r²SCAN gives lanthanum lutetium oxide [P3m1, trigonal] a computed smallest direct gap of 4.872 eV. Experiment gives LaLuO3 (Pnma) an optical gap of 5.6 eV (at an unstated temperature, on a single crystal).
GGA-PBE gives MnZrO3 [R3c, rhombohedral] (under biaxial strain of -3% in the (0001) plane, other dimensions fixed) a computed smallest direct gap of 1.709 eV.
LDA+U gives TiSn2GeO8 [Cmm2, orthorhombic] a computed smallest direct gap of 1.880 eV.
HSE06@PBE predicts that In3GaTe4 [Cm] has a computed smallest direct gap of 0.246 eV.
GLLB-SC predicts that CdZnSe2 [R3m, rhombohedral] has a computed smallest direct gap of 1.595 eV. In experiments on CdZnSe2 (alloy, F-43m), the band gap is 2.1 eV (experimental value quoted from Adachi's 2009 compilation).
GGA-PBEsol gives barium antimonate [P-31m, trigonal] (ε_biax = +0.8% in the (0001) plane) a computed smallest direct gap of 2.996 eV.
LDA (VWN) gives YInAlN3 [P21, monoclinic] a computed smallest direct gap of 2.204 eV.
HSE06@PBE gives hexagonal H2CdO2 (under biaxial strain of -2.4% in the (0001) plane, other dimensions fixed) a computed smallest direct gap of 3.764 eV.
SCAN predicts that Cd3HgSe2Te2 [Pmm2, orthorhombic] (ε_biax = -3% in the (001) plane) has a computed smallest direct gap of 0.253 eV.
optB88-vdW predicts that CaGeCl4 [P4/nmm, tetragonal] has a computed smallest direct gap of 3.308 eV.
GW (G₀W₀@LDA) predicts that rock-salt calcium sulphide (uniaxial [001] strain of +1%) has a computed smallest direct gap of 5.112 eV. When unstrained CaS (Fm-3m) is measured, the smallest direct gap is 5.3 eV.
HSE06@PBE predicts that InGaAlP3 [Imm2, orthorhombic] (fixed InGaAlAs3 cell) has a computed smallest direct gap of 1.607 eV.